## WRe3S6Te2 in P3m1
rVV10 results
B0: 41 GPa

## Cs2I4InNa in P2/m, No. 10, +1% biaxial strain in the (001) plane
GGA-PBEsol results
remark: without LO-TO splitting
highest-frequency Γ mode without LO–TO splitting: 107 1/cm

## ordered Sn0.5Ge0.5Pb2 in P3m1, No. 156
PET-OMAD-S (machine-learned potential) results
wavenumber of the lowest-lying optical phonon at the Brillouin zone centre (negative if imaginary): 13.07 1/cm

## CdMgTe3Zn in R3m, No. 160
r2SCAN meta-GGA results
hole effective mass (harmonic mean over directions): 0.311 m_e

## In2Ga3BAs6 in Pmm2
HSE06 hybrid DFT results
electron band mass: 0.07 m_e

## C2CaN2Se2 in C2/c, No. 15, +3.6% uniaxial strain along [010]
r2SCAN0 results
calculated min. direct gap: 5.156 eV

## germanium disulfide-II, on the lattice of SiS2
HSE06 hybrid DFT results
calculated energy band gap: 3.52 eV
observed: unstrained GeS2 (phase not stated): band gap = 3.4 eV

## AgCaSr2 in P4mm, No. 99
GGA-PBEsol results
atomic volume: 36.9 A^3/atom

## Bi4CdSr4Zn in Cm, No. 8
r2SCAN meta-GGA results
hole effective mass (harmonic mean over directions): 0.187 m_e
maximum zone-centre phonon frequency ω_max of the modelled cell: 147.8 1/cm
ΔE_mix vs. Cmc21 Sr2CdBi2 and Cmc21 Sr2ZnBi2: 2.494 meV/atom

## AgCuTi2 in P4mm, No. 99
HSE06 hybrid DFT results
calculated energy band gap: 0.00 eV

## Sc2ZnZr3 in P4/mmm, No. 123
PET-OMAD-S (machine-learned potential) results
elastic stiffness c44: 46.75 GPa
isotropic Poisson ratio (VRH): 0.308
longitudinal acoustic velocity (polycrystalline average): 4.532 km/s
polycrystalline transverse sound velocity: 2.386 km/s
Debye temperature from elastic constants: 287.8 K

## zinc pyroarsenate in C2/m, No. 12, on the lattice of Mn2As2O7
GGA-PBEsol results
mean nearest-neighbor separation: 1.776 angstrom
average distance from the Zn site to its 6 nearest neighbors: 2.160 angstrom

## In2O3 in Pbcn, -1.5% biaxial strain in the (010) plane
HSE06 hybrid DFT results
atomic volume: 12.1 A^3/atom
observed: unstrained In2O3 (R-3c): volume = 12.61 Å³/atom (diffraction)

## Al4HfO10Ti in Amm2, No. 38
GGA-PBEsol results
hole effective mass (harmonic mean over directions): 1.036 m_e
Voigt–Reuss–Hill shear modulus: 91.87 GPa
E_Hill: 236.6 GPa
maximum zone-centre phonon frequency ω_max of the modelled cell: 862.6 1/cm
isotropic Poisson ratio (VRH): 0.288
longitudinal acoustic velocity (polycrystalline average): 7.977 km/s

## monoclinic fergusonite lutetium niobate, +2.4% uniaxial strain along [100]
r2SCAN meta-GGA results
low-frequency dielectric constant: 20.4
observed: unstrained LuNbO4 (C2/c): static permittivity = 17.4 (ceramic, microwave frequency (GHz))

## Ag6F8Sr in R-3, No. 148
GGA-PBEsol results
hole effective mass (harmonic mean over directions): 4.192 m_e
Voigt–Reuss–Hill shear modulus: 10.70 GPa
E_Hill: 30.30 GPa
elastic stiffness c11: 69.74 GPa
elastic stiffness c12: 47.50 GPa

## BaNa2P2Sr in P-4m2, No. 115
HISS results
elastic stiffness c13: 16.99 GPa
elastic stiffness c33: 66.17 GPa
elastic stiffness c44: 11.12 GPa
isotropic Poisson ratio (VRH): 0.295
longitudinal acoustic velocity (polycrystalline average): 4.266 km/s
polycrystalline transverse sound velocity: 2.302 km/s

## silver(III) oxide in Fdd2, No. 43
GGA-PBEsol results
atomic volume: 12.3 A^3/atom
observed: volume = 12.36 Å³/atom (diffraction)

## BCIn2Ir2Ni4 in I4/mmm, No. 139
RPA@r2SCAN results
E_form: -0.08 eV per atom

## K5NaO2Po in P4/mmm, No. 123
r2SCAN+D3(BJ)-ATM results
remark: without LO-TO splitting
highest-frequency Γ mode without LO–TO splitting: 433 1/cm

## HgTe in P3221, +2.4% shear strain between [11-20] and [0001]
r2SCAN meta-GGA results
remark: without LO-TO splitting
highest-frequency Γ mode without LO–TO splitting: 178 1/cm
observed: HgTe (zinc blende, F-43m): highest zone-centre phonon = 116 cm⁻¹ (film, 1.5 K, resonant Raman scattering)

## Sc2Ag2AlIn in Pm
r2SCAN meta-GGA results
length of lattice vector a: 4.622 angstrom
b-axis length: 3.213 angstrom
c-axis length: 4.628 angstrom
mass per unit volume: 6.239 g/cm³
mean nearest-neighbor separation: 2.813 angstrom
average nearest-neighbor distance around In (CN = 3): 2.671 angstrom

## Al2AuTi in P4/mmm, No. 123
r2SCAN meta-GGA results
atomic volume: 15.7 A^3/atom

## GeZr2TiO8 in Cmm2
HSE06 hybrid DFT results
atomic volume: 11.2 A^3/atom

## AlAsPTl in R3m, No. 160
LC-ωPBE results
calculated energy band gap: 5.53 eV

## HfO6TaY in P4_2nm, No. 102
MACE-MPA-0+D3(BJ) (machine-learned potential) results
wavenumber of the lowest-lying optical phonon at the Brillouin zone centre (negative if imaginary): 67.10 1/cm

## F6GaLa in R-3, No. 148
SevenNet-l3i5 (machine-learned potential) results
remark: doubtful; without LO-TO splitting
highest-frequency Γ mode without LO–TO splitting: 613 1/cm

## AuCdCsTe2 in Cmme, No. 67
HSE06 hybrid DFT results
calculated min. direct gap: 2.721 eV

## AlC4RuTi6 in P-6m2, No. 187
LAK results
electronic density of states near the Fermi level (within about 0.4 eV): 0.360 states/eV per atom

## ordered ZnTe0.75Se0.25 in Amm2, No. 38
r2SCAN meta-GGA results
hole effective mass (harmonic mean over directions): 0.325 m_e

## RhCu2Ag2 in C2/m
MACE-MPA-0 (machine-learned potential) results
Voigt–Reuss–Hill shear modulus: 30.81 GPa
E_Hill: 84.99 GPa
maximum zone-centre phonon frequency ω_max of the modelled cell: 186.0 1/cm
ΔE_mix vs. I4/m RhCu4 and I4/m RhAg4: 70.95 meV/atom
isotropic Poisson ratio (VRH): 0.380
longitudinal acoustic velocity (polycrystalline average): 4.000 km/s

## Ag2BaPb2 in I4/mmm, No. 139
PET-OMAD-S (machine-learned potential) results
wavenumber of the lowest-lying optical phonon at the Brillouin zone centre (negative if imaginary): -32.09 1/cm